DFT results

Crystal	Space group	Method	Remark	Result	measured
Ba2OTe	P4/nmm	HSE	-	calculated least direct gap 2.61 eV; calculated band gap with spin-orbit coupling 2.37 eV	optical gap 3.0 eV (approximate value)
wurtzite-derived Zn3MoN4	-	r²SCANh	-	calculated least direct gap 3.49 eV; density 5.99 g/cm³	-
dehydroxylated pyrophyllite (Al2Si4O11)	P-1	HSE	-	calculated least direct gap 6.11 eV	-
K2Na2ZnP2	R-3m	HSE	-	calculated least direct gap 1.78 eV	-
tetragonal AgMg2AlSe4	I-42m	HSE	-	calculated least direct gap 2.95 eV	-
rhombohedral AuInSe2	R-3m	HSE	-	calculated least direct gap 1.00 eV	-
ErAgTe2	P-421m	HSE06+D3	4f levels left out	calculated least direct gap 1.42 eV; calculated band gap with spin-orbit coupling 1.26 eV	-
tetragonal barium yttrium tantalate	-	HSE	-	calculated least direct gap 5.08 eV; calculated band gap with spin-orbit coupling 5.02 eV	Ba2YTaO6 (Fm-3m): band gap 4.6 eV (powder, diffuse reflectance)
CuAu-I ordered InGaAs2	P-4m2	HSE	-	calculated least direct gap 0.71 eV	Ga0.5In0.5As (alloy, F-43m): band gap 0.72 eV (polycrystal, 300 K, direct, n = 5e16 to 2.5e18 cm-3, photoconductivity)
tetragonal Cd4BeTe5	I-4	HSE	-	calculated least direct gap 1.98 eV	-
orthorhombic indium oxyhydroxide	Pmn21	HSE	-	calculated least direct gap 3.54 eV	optical gap 3.7 eV (at an unstated temperature, by diffuse reflectance, on a powder)
Ag2BeSnTe4	I-42m	HSEsol	-	calculated least direct gap 0.33 eV; density 6.07 g/cm³; energy above competing phases 29 meV/atom	-
monoclinic SrWN3	C2/m	HSE	-	calculated least direct gap 0.72 eV	-
tetragonal GeMoO4	I41md	HSE	-	calculated least direct gap 1.05 eV	-
NaLiFe2Sn4O12	C2	HSE	-	calculated least direct gap 3.49 eV; density 5.05 g/cm³; energy above competing phases 137 meV/atom	-
monoclinic ditellurium pentoxide	P21	r²SCAN0	-	calculated least direct gap 4.68 eV; calculated band gap with spin-orbit coupling 4.48 eV; density 5.70 g/cm³; energy above competing phases -7 meV/atom	density 5.69 g/cm³